trigonal Al3 C4 Nb3 (P3m1, #156)
functional: DFT (PBEsol)
remark: doubtful: the average over energy may be far from the value at the Fermi level itself, and can even change the other way
mean density of states in a window of roughly ±0.2 eV centred on E_F: 0.571 states/eV per atom

CsCl-type NbRu
functional: r2SCAN meta-GGA
mean density of states in a window of roughly ±0.2 eV centred on E_F: 1.472 states/eV per atom
mean Fermi speed: 3.620 10⁵ m/s

PdCoGeSi (Pm)
functional: r2SCAN meta-GGA
mean density of states in a window of roughly ±0.2 eV centred on E_F: 0.291 states/eV per atom

In2F (P-3m1)
functional: WC
mean density of states in a window of roughly ±0.2 eV centred on E_F: 0.315 states/eV per atom
mean Fermi speed: 9.650 10⁵ m/s

B20 NiSi, under biaxial strain of +1% in the (001) plane
functional: DFT (PBEsol)
mean density of states in a window of roughly ±0.2 eV centred on E_F: 0.350 states/eV per atom

W3Re (Immm), +1.6% uniaxial strain along [010], other dimensions held
functional: SCAN
mean density of states in a window of roughly ±0.2 eV centred on E_F: 0.594 states/eV per atom
mean Fermi speed: 6.610 10⁵ m/s

LaB2 (I4/mmm)
functional: SCAN
mean density of states in a window of roughly ±0.2 eV centred on E_F: 0.516 states/eV per atom
mean Fermi speed: 5.610 10⁵ m/s

trigonal C1 Ge4 Sn3 (P3m1, #156), (10-10) biaxial strain, ε_∥ = -2.25%, ε_⊥ = 0
functional: DFT-LDA
remark: doubtful
mean density of states in a window of roughly ±0.2 eV centred on E_F: 0.089 states/eV per atom

trigonal Pt1 Se4 Zr1 (P-3m1, #164), under biaxial strain of -0.8% in the (0001) plane
functional: PBE+D3(BJ)
mean density of states in a window of roughly ±0.2 eV centred on E_F: 0.176 states/eV per atom
strain energy: 1.451 meV atom⁻¹
mean in-plane stress (negative in compression): -1.280 GPa

O2 Ta1, 2D sheet
functional: DFT (PBEsol)
mean density of states in a window of roughly ±0.2 eV centred on E_F: 0.879 states/eV per atom

Mn5FeSn2 (Amm2)
functional: LDA (VWN)
mean density of states in a window of roughly ±0.2 eV centred on E_F: 1.100 states/eV per atom
spin polarization near the Fermi level: -45.67 %
largest on-site spin moment: 3.067 μB

orthorhombic Ir1 Ni3 Ru4 (Fmm2, #42)
functional: DFT (PBEsol)
mean density of states in a window of roughly ±0.2 eV centred on E_F: 1.253 states/eV per atom

cubic Mn1 Ni1 Sb1 (F-43m, #216), at the lattice parameters of MnPtSb
functional: r2SCAN meta-GGA
mean density of states in a window of roughly ±0.2 eV centred on E_F: 0.390 states/eV per atom
mean Fermi speed: 6.601 10⁵ m/s
spin polarization near the Fermi level: 37.16 %
largest on-site spin moment: 4.185 μB
experiment: unstrained Mn1 Ni1 Sb1 (F-43m): ordered moment 3.79 μB (for Mn, 15 K, polarized neutron scattering)

orthorhombic Co1 Fe2 Mn1 (Imm2, #44)
functional: DFT-LDA
remark: doubtful
mean density of states in a window of roughly ±0.2 eV centred on E_F: 1.378 states/eV per atom
mean Fermi speed: 2.837 10⁵ m/s

Ag2PdSn (P3m1)
functional: WC
remark: doubtful
mean density of states in a window of roughly ±0.2 eV centred on E_F: 0.383 states/eV per atom

C54 TiSi2 (Fddd, #70), ε_[010] = +2.25%, uniaxial
functional: DFT (PBE)
mean density of states in a window of roughly ±0.2 eV centred on E_F: 0.369 states/eV per atom

A15 V3Si (Pm-3n), +2% biaxial strain in the (001) plane
functional: PW91
mean density of states in a window of roughly ±0.2 eV centred on E_F: 1.408 states/eV per atom

tetragonal Ce1 Ga2 Sb1 Ti2 (P4mm, #99), P = 0.5 GPa
functional: DFT (PBE)
remark: doubtful
mean density of states in a window of roughly ±0.2 eV centred on E_F: 1.702 states/eV per atom

MgCu2-type HfMo2, ε_[110] = +1%, uniaxial
functional: revPBE
mean density of states in a window of roughly ±0.2 eV centred on E_F: 0.529 states/eV per atom

bcc Ni
functional: DFT-LDA
mean density of states in a window of roughly ±0.2 eV centred on E_F: 1.912 states/eV per atom
mean Fermi speed: 2.825 10⁵ m/s
largest on-site spin moment: 0.001 μB
experiment: Ni (Fm-3m): ordered moment 0.6 μB (for Ni, reduced to saturation at 0 K)

cubic Co2 Ge1 V1 (Fm-3m, #225), at the lattice parameters of VCo2Si
functional: DFT (PBE)
mean density of states in a window of roughly ±0.2 eV centred on E_F: 0.901 states/eV per atom
mean Fermi speed: 1.865 10⁵ m/s
spin polarization near the Fermi level: 57.42 %
largest on-site spin moment: 1.037 μB

rhombohedral C1 N1 Ti2 (R-3m, #166)
functional: DFT (PBEsol)
mean density of states in a window of roughly ±0.2 eV centred on E_F: 0.323 states/eV per atom
mean Fermi speed: 6.140 10⁵ m/s

tetragonal Al1 Ta1 (P4/mmm, #123)
functional: DFT (PBE)
mean density of states in a window of roughly ±0.2 eV centred on E_F: 0.365 states/eV per atom

trigonal Mo1 Pd1 Te4 (P-3m1, #164), P = 1.5 GPa
functional: DFT-LDA
mean density of states in a window of roughly ±0.2 eV centred on E_F: 0.614 states/eV per atom